First-principles data

Compound & Symmetry & System & Method & Remark & Result & measured \\
\hline
Sr$_{2}$As$_{2}$O$_{2}$Se$_{3}$ & C2/m & - & r2SCAN+D3(BJ) & - & theoretical band gap 1.09 eV & - \\
SSeTe2Zr2 & P3m1, no. 156 & (0001) biaxial strain, ε = -3% & rVV10 & - & volume 27.0 Å³/atom & - \\
In3GaSe3S & Cm & - & HSE06+D3(BJ) & without LO-TO splitting & highest zone-center phonon 298 cm-1 & - \\
SnSi$_{7}$ & I$\bar{4}$2m & (001) in-plane biaxial strain of -3% & GFN1-xTB (tight binding) & - & volume 22.2 Å³/atom & - \\
BeHg2Zn2Se5 & I-4m2 & -1.2% uniaxial strain along [100] & HSE & without LO-TO splitting & highest zone-center phonon 484 cm-1 & - \\
CaGe & Cmcm & +3% biaxial (001) strain at constant perpendicular cell length & GGA-PBEsol & - & lowest optical phonon at the zone centre (negative if imaginary) 79.67 cm⁻¹ & - \\
Ti3NbC2 & R-3m & - & GGA-PBEsol & - & density 5.504 g/cm³; mean distance to the nearest neighbour 2.108 Å; lattice constant a 6.149 Å; lattice constant c 14.40 Å; mean distance from the Nb site to its 3 nearest neighbours 2.129 Å & - \\
WMo2Cr & F-43m & -0.75% biaxial strain in the (001) plane & MACE-MPA-0 (machine-learned potential) & without LO-TO splitting & highest zone-center phonon 256 cm-1 & - \\
Ga$_2$AlInTeSe$_3$ & Cm, no. 8 & - & HSE06+D3(BJ) & - & hole mass (harmonic mean over directions) 0.289 m_e; shear modulus (Hill average) 20.36 GPa; Young's modulus (Hill average) 50.61 GPa; highest zone-centre vibration of the computed cell 390.3 cm⁻¹; energy of mixing from InGa3TeSe3 and InAl3TeSe3 in the Cm structure -3.090 meV/atom; Poisson's ratio (Hill average) 0.243 & - \\
TiCoCu & Cmcm & - & GGA-PBEsol & - & density of states within about 0.2 eV of the Fermi level 0.430 states/eV per atom; shear modulus (Hill average) 64.56 GPa; Young's modulus (Hill average) 173.4 GPa; Poisson's ratio (Hill average) 0.343; longitudinal speed of sound in a polycrystal 5.909 km/s; transverse speed of sound in a polycrystal 2.887 km/s & - \\
BaLa$_{2}$Fe & R3m & - & HSE & - & formation energy 0.56 eV/atom & - \\
WTa$_2$CN$_2$ & Amm2, no. 38 & - & GGA-PBEsol & without LO-TO splitting & highest zone-center phonon 681 cm-1 & - \\
BaSrAuSb & F$\bar{4}$3m & - & GGA-PBEsol & - & hole mass (harmonic mean over directions) 0.239 m_e; shear modulus (Hill average) 20.49 GPa; Young's modulus (Hill average) 52.45 GPa; elastic constant C11 75.01 GPa; elastic constant C12 21.99 GPa & - \\
SrNi$_{2}$As$_{2}$ & I4/mmm & (100) in-plane biaxial strain of +1.5% & PBEsol+DMFT & - & largest lasting moment of a d shell in the paramagnet 0.067 μB; largest instantaneous moment of a d shell 0.971 μB; mass enhancement of the quasiparticles 1.276 & - \\
aluminum tetraoxycarbide & Cmc2$_{1}$ & - & vdW-DF2 & - & volume 13.0 Å³/atom & volume = 12.46 Å³/atom (diffraction) \\
Y$_{3}$Ga & Pm$\bar{3}$m & - & AM05 & - & formation energy -0.26 eV/atom & - \\